Simulation summary

| Crystal | Symmetry | Case | Method | Remark | Result | experiment |
|---|---|---|---|---|---|---|
| AsCl6MgRb | P312 | - | PBEsol | - | c33 18.25 GPa; c44 6.91 GPa; Poisson's ratio (Hill) 0.314; polycrystalline longitudinal elastic wave velocity vl 3.308 km s⁻¹; isotropic aggregate VS 1.722 km s⁻¹; θD from the mean sound velocity 185.9 K | - |
| At2H4Li5Rb | C222 | - | DSH | - | calculated energy band gap 4.88 eV | - |
| Cd3HgTe4 | I-42m | - | LAK | - | volume per atom 37.6 Å^3/atom | - |
| CoPt2W | Cmmm | - | EAM (force field) | - | volume per atom 14.6 Å^3/atom | - |
| Hf2NbTe2 | I4/mmm | - | vdW-DF2 | - | softest optical mode frequency at q = 0 (negative if unstable) 41.44 cm⁻¹ | - |
| IrSb3 | Im-3 | -2.4% biaxial strain in the (111) plane | PET-MAD-S 1.6 (machine-learned potential) | - | volume per atom 24.6 Å^3/atom | unstrained IrSb3 (Im-3): volume = 24.73 Å³/atom (diffraction) |
| Rb4ZnSb2 | R-3m | - | PET-OMAD-S (machine-learned potential) | - | bulk modulus 12 GPa | - |
| ClCs2I3Mg | Immm | - | PBEsol | - | conduction-band effective mass 0.41 mₑ | - |
| AlF4Ga3Se4 | P3m1 | - | r2SCAN+D3(BJ) | - | volume per atom 21.3 Å^3/atom | - |
| wurtzite indium(III) antimonide | P63mc | +0.75% uniaxial strain along [0001] | PBEsol | - | calculated energy band gap 0.00 eV | unstrained InSb (F-43m): band gap = 0.16 eV |
| Ag4CuAl5 | P4/mmm | - | r2SCAN | - | volume per atom 15.8 Å^3/atom | - |
| AcF2I | P-3m1 | -2.4% uniaxial strain along [1-100] | HSE06+D3(BJ) | - | calculated minimum vertical band gap 5.233 eV; strain energy Es 3.945 meV per atom; applied uniaxial stress (σ > 0 for tension) -2.308 GPa | - |
| Ag4Cl5Na | I4/mmm | - | PBEsol | - | conduction-band effective mass 0.28 mₑ | - |
| Al4CoCu | R-3m | - | PBEsol | - | c33 179.4 GPa; c44 49.14 GPa; directionally averaged bare plasma frequency 6.257 eV; basal-plane Drude plasma energy ħω_p 6.581 eV; Drude plasma energy ħω_p along the c axis 5.554 eV; (ρλ)_avg over directions 9.431 10⁻¹⁶ Ω m² | - |
| Cs2GeCl5Br | I4mm | - | HSE06 | - | softest optical mode frequency at q = 0 (negative if unstable) 40.75 cm⁻¹ | - |
| Cd7S4Se2Te | Cm | - | HSE06 | - | highest phonon frequency at q = 0 for the cell used in the calculation 285.2 cm⁻¹; excess enthalpy over a mechanical mixture of Imm2 Cd7S4Se3 and Imm2 Cd7S4Te3 1.677 meV per atom | - |
| AuGeY | P63mc | - | PBEsol | - | electronic density of states near the Fermi level (within about 0.2 eV) 0.251 states/eV per atom | - |
| Ba2O7Ta2 | Imma | +3.6% shear strain between [001] and [010] | r2SCAN+D3(BJ)-ATM | - | calculated energy band gap 3.49 eV | - |
| BaCaMgZn | F-43m | - | r2SCAN | doubtful | resistivity ρ at 300 K 74.4 μΩ-cm | - |
| InRe | P6/mmm | - | HISS | - | softest optical mode frequency at q = 0 (negative if unstable) 59.07 cm⁻¹ | - |
| MgSiTe4Tl2 | I-42m | +3% uniaxial strain along [100] | AM05 | - | strain energy Es 1.878 meV per atom; applied uniaxial stress (σ > 0 for tension) 0.636 GPa | - |
| Mo5Ta | P2/m | +2% uniaxial strain along [100] | r2SCAN | - | longest Ta bond length in the first coordination shell 2.792 Å; mean ε_trans -0.614 % | - |
| Mo2NbSe8V | Pmm2 | - | PBEsol | doubtful: it includes the strain energy of another functional's geometry | formation energy from the elements -0.71 eV per atom | - |
| Co3TaZn2 | P4/mmm | - | LDA | - | electronic density of states near the Fermi level (within about 0.2 eV) 0.589 states/eV per atom; maximum site-projected spin moment 0.001 Bohr magnetons | - |